First-principles data

According to PBEsol+DMFT, W2Ir3Co3 in P-6m2, #187 ((11-20) plane strained biaxially by +1.5%, remaining dimensions unchanged) has a maximum dynamically screened moment of a d shell in the paramagnetic state of 0.363 μ_B, a maximum instantaneous local moment of a d shell of 1.512 μ_B and an effective mass enhancement of 1.492.
According to DFT-HSE06, HfFe2Pd9 in P4/mmm, #123 has a net spin moment of 0.76 μB per atom.
According to PET-OMat-S (machine-learned potential), MgPt2 in Pnma, #62 has a formation energy from the elements of -0.66 eV atom⁻¹.
According to DFT-PBEsol, MgHg3SeTe3 in R3m, #160 has a cell volume per atom of 32.5 Å^3/atom.
According to AM05, Zr2Ir2InAl in P-6m2, #187 has a calculated electronic band gap of 0.00 eV.
At the DFT-r2SCAN level, Ba2TaO4 in I4/mmm, #139 (uniaxial [001] strain of -1.6%) shows a cell volume per atom of 15.9 Å^3/atom.
According to RS-DDH, RbFeF6 in R-3, #148 has a calculated electronic band gap of 5.22 eV.
According to GFN1-xTB (tight binding), Ti7C2N5 in C2/m, #12 (external pressure of 4 GPa) has a cell volume per atom of 9.2 Å^3/atom.
According to SevenNet-l3i5 (machine-learned potential), Cr4ZrSe8 in P-3m1, #164 has a K_0 of 52 GPa.
According to WC, Na2InGaSe4 in Amm2, #38 has an electron effective mass m* of 0.16 mₑ.
At the HISS+SOC level, TiMo15 in Pm-3m, #221 shows a calculated electronic band gap of 0.00 eV.
According to DFT-r2SCAN, cobalt (Co) in Fm-3m, #225 (-3% [001] uniaxial strain, lateral dimensions fixed) has a DOS within ~0.2 eV of E_F of 0.732 states/eV per atom, an average v_F of 5.173 10⁵ m/s, a spin polarisation in the vicinity of the Fermi level of -68.53 % and a maximum atom-resolved spin moment of 1.959 μ_B. As measured, Co (cubic close-packed (fcc), nanocrystalline, Fm-3m) has an ordered moment of 1.8 μB (film, 21.6 nm, for Co, 300 K, SQUID magnetometry).
According to DFT-r2SCAN, GaCoF6 in R-3 (at 5 GPa) has a cell volume per atom of 10.6 Å^3/atom.
At the DFT-PBEsol level, HfMo2CrN4 in P3m1, #156 shows a cell volume per atom of 9.8 Å^3/atom.
According to DFT-HSE06, GdBi2O4Cl in P4/mmm, #123 ((001) plane strained biaxially by -3%, remaining dimensions unchanged) (remark: without LO-TO splitting) has a top zone-centre optical mode of 583 cm-1.
According to HSE06+D3, bcc SF6 in Im-3m (at 2 GPa) (remark: doubtful: two programs disagree under rev-vdW-DF2) has a volume change of -10.51 %.